Within r²SCAN, CaCdNb₄O₁₂ in C2/m is found to have a volume of 13 Å3/atom.
Se₈Si₃Sn in C2 was studied in HSE, where its volume equals 28 Å3/atom.
CoF₆Ga in R3̄ (pressure: 5 GPa) was studied in GGA-PBEsol, where its volume equals 11 Å3/atom.
Within r²SCAN, AsNiV in Pnma (uniaxial [100] strain of +1%) is found to have a volume of 13 Å3/atom.
Within r²SCAN, TiCuB in P-3m1 (-1.5% biaxial strain in the (0001) plane) is found to have a volume of 11 Å3/atom.
NbSe2 in P42/mnm was studied in HISS, where its volume equals 23 Å3/atom. As measured, NbSe2 (P-6m2) has a volume of 21.56 Å³/atom (diffraction).
Within r²SCAN, Br₅CsSn₂ in I4/mcm (uniaxial [110] strain of -1.5%) is found to have a volume of 36 Å3/atom. In the lab, unstrained Br5CsSn2 (I4/mcm) shows a volume of 34.36 Å³/atom (diffraction).
BiCa₂O₆Ta in C2/m was studied in MACE-MPA-0+D3(BJ) (machine-learned potential), where its volume equals 14 Å3/atom.
Within r²SCAN, SSn₂Te in P4/mmm is found to have a volume of 29 Å3/atom.
C₅H₆N₂O₄ in P1̄ was studied in r2SCAN+D3(BJ)-ATM, where its volume equals 9 Å3/atom. Measurements on it find a volume of 9.88 Å³/atom (293 K, diffraction).
AuCNb₂ in P6₃/mmc ((112̄0) biaxial strain, ε = +2%) was studied in r²SCAN, where its volume equals 15 Å3/atom.
Within GGA-PBEsol, AsGa₂In₃Sb₄ in I4̄m2 is found to have a volume of 31 Å3/atom.
AlB₂NSb₂ in P3m1 was studied in DFT-LDA, where its volume equals 15 Å3/atom.
Within r²SCAN, CsK₂Pt₂RbTe₄ in C2 ((010) biaxial strain, ε = +0.5%) is found to have a volume of 35 Å3/atom.
rhombohedral selenium in R3̄ (pressure: 3 GPa) was studied in rev-vdW-DF2, where its volume equals 23 Å3/atom. When Se (R-3) at ambient pressure is measured, the volume is 27.51 Å³/atom (diffraction).
Within MACE-MPA-0 (machine-learned potential), Mn₄Pt₃ in R3 (pressure: 20 GPa) (remark: not the ground state) is found to have a volume of 13 Å3/atom.
Within MS-PBEl, OY₃Zr in Pm3̄m is found to have a volume of 23 Å3/atom.
Mg4Ag3 in I4/mmm was studied in GGA-PBEsol, where its volume equals 18 Å3/atom.
Within HSE, As₄GeS₈ in F4̄3m is found to have a volume of 23 Å3/atom.
Within TPSS, Ge₂IrLaMg in I4̄m2 is found to have a volume of 20 Å3/atom.
ZnSe in R3m was studied in GGA-PBEsol, where its volume equals 22 Å3/atom. As measured, ZnSe (F-43m) has a volume of 22.55 Å³/atom (diffraction).
AlIr₆Zn₅ in Immm (uniaxial [100] strain of -2%) was studied in r²SCAN, where its volume equals 13 Å3/atom.
Within HSE, discandium carbide in P3̄m1 ((0001) biaxial strain, ε = -1.5%) is found to have a volume of 17 Å3/atom.
BaPb₂SrTe₄ in P2/m was studied in HSE, where its volume equals 38 Å3/atom.
InNiSe₈V₄ in F4̄3m was studied in GGA-PBEsol, where its volume equals 20 Å3/atom.
ZnAl4As4Te in R3m was studied in r²SCAN, where its volume equals 24 Å3/atom.
Within r²SCAN, GaN₄Sc₂Y in Cm is found to have a volume of 12 Å3/atom.
Within r²SCAN, GaIn₄Sb₅ in I4̄ is found to have a volume of 34 Å3/atom.
Ni3PO7 in R3m was studied in GGA-PBEsol (remark: not the ground state; doubtful), where its volume equals 10 Å3/atom.
Within HSE, As₂CdRb₂Sr in P4̄m2 is found to have a volume of 34 Å3/atom.
Within SevenNet-l3i5 (machine-learned potential), Co₃Mn₅Ti₃Zn in P3m1 is found to have a volume of 12 Å3/atom.
Within r2SCAN+D3(BJ), C₄H₁₂F₄O₂Se₂Sn₂ in P1̄ (uniaxial [100] strain of -1.2%) is found to have a volume of 12 Å3/atom.